DFT results

Sc<sub>2</sub>Sb<sub>2</sub>Se<sub>3</sub>Te<sub>3</sub>, Pb-on-Sb substitution (Pb<sub>Sb</sub>) (3-fold site) in a sheet, 25% Pb substitution / hybrid DFT (HSE06) / calculated maximum bandgap in the neighbourhood of the Fermi energy 0.633 eV / calculated energy gap between occupied and unoccupied states 0.000 eV
CuSiO<sub>3</sub> (copper(II) metasilicate) [Pmma], Mg-on-Si substitution (Mg<sub>Si</sub>), 25% Mg substitution / rVV10 (remark: not the ground state) / calculated maximum bandgap in the neighbourhood of the Fermi energy 1.968 eV / calculated energy gap between occupied and unoccupied states 0.000 eV [expt.: undoped CuSiO3 (dehydrated dioptase, R-3): band gap = 3.52 eV (powder, 300 K, UV-VIS reflectance)]
NiAs-type barium monoxide [P6<sub>3</sub>/mmc], Sc-on-Ba substitution (Sc<sub>Ba</sub>), on 1 of 18 sublattice sites / DFT (r2SCAN) / calculated maximum bandgap in the neighbourhood of the Fermi energy 3.000 eV / calculated energy gap between occupied and unoccupied states 0.000 eV [expt.: undoped BaO (phase not stated): band gap = 3.98 eV (2 K, direct, at X)]
RuAl2 [Fddd], Sb substituting for Al, 1 in 16 / PBEsol+U / calculated maximum bandgap in the neighbourhood of the Fermi energy 0.324 eV / calculated energy gap between occupied and unoccupied states 0.000 eV [expt.: undoped RuAl2 (Fddd): band gap = 0.3 eV (polycrystal, 95% dense, Arrhenius fit of resistivity above 500 K)]